Simulation summary

Task: estimate the r²SCAN+D3(BJ) result for PdSnS4 (space group P-1).
Answer: Hill-averaged shear modulus GH 27.68 GPa, E_Hill 69.16 GPa and isotropic Poisson ratio (VRH) 0.249

Q: What does MACE-MPA-0 (machine-learned potential) give for rhombohedral Ga₃B₂P₃Sb₂ (space group R3m, no. 160)?
A: The Hill-averaged shear modulus GH is 30.25 GPa, the E_Hill is 80.40 GPa, the elastic tensor component C11 is 116.5 GPa, the elastic tensor component C12 is 52.70 GPa, the elastic tensor component C13 is 57.75 GPa and the elastic tensor component C33 is 139.8 GPa.

Task: estimate the r²SCAN+D3(BJ) result for Ca2HFCl2 (space group P-4m2).
Answer: Hill-averaged shear modulus GH 31.64 GPa, E_Hill 79.78 GPa, elastic tensor component C11 107.9 GPa, elastic tensor component C12 31.35 GPa, elastic tensor component C13 42.82 GPa and elastic tensor component C33 62.40 GPa

In the lab, SnTe (Fm-3m) shows a shear modulus of 20.8 GPa (isotropic average of measured elastic constants), a Young's modulus of 51.2 GPa (ultrasonic pulse echo) and a Poisson's ratio of 0.3 (ultrasonic pulse echo).
Task: estimate the rev-vdW-DF2 result for rock-salt SnTe (space group Fm-3m).
Answer: Hill-averaged shear modulus GH 28.83 GPa, E_Hill 70.17 GPa and isotropic Poisson ratio (VRH) 0.217

Task: estimate the MACE-MPA-0 (machine-learned potential) result for rhombohedral intermetallic YRh₄Ga₂Al (space group R3̄m, no. 166).
Answer: Hill-averaged shear modulus GH 51.72 GPa, E_Hill 139.9 GPa, elastic tensor component C11 248.0 GPa, elastic tensor component C12 129.2 GPa, elastic tensor component C13 125.9 GPa and elastic tensor component C33 184.2 GPa

Task: estimate the PET-OMAD-S (machine-learned potential) result for Na3LaAs2 (space group C2/m).
Answer: Hill-averaged shear modulus GH 25.05 GPa, E_Hill 61.81 GPa, isotropic Poisson ratio (VRH) 0.234, vL (polycrystal) 4.152 km/s, shear sound speed (polycrystalline) 2.447 km/s and Debye temperature derived from elastic moduli 281.2 K

Task: estimate the PET-MAD-S 1.6 (machine-learned potential) result for tetragonal Al₈In₂N₈SbAs (space group P4̄, no. 81).
Answer: Hill-averaged shear modulus GH 79.71 GPa, E_Hill 203.2 GPa, maximum phonon frequency at Γ (simulation cell) 698.9 cm^-1, enthalpy of mixing ΔH_mix from the I4̄ end members InAl₄N₄As and InAl₄N₄Sb 7.333 meV/atom, isotropic Poisson ratio (VRH) 0.275 and vL (polycrystal) 7.479 km/s

Task: estimate the hybrid DFT (HSE06) result for KMo3Te3 (space group P63/m).
Answer: Hill-averaged shear modulus GH 16.78 GPa, E_Hill 41.98 GPa, elastic tensor component C11 29.84 GPa, elastic tensor component C12 13.25 GPa, elastic tensor component C13 11.12 GPa and elastic tensor component C33 186.2 GPa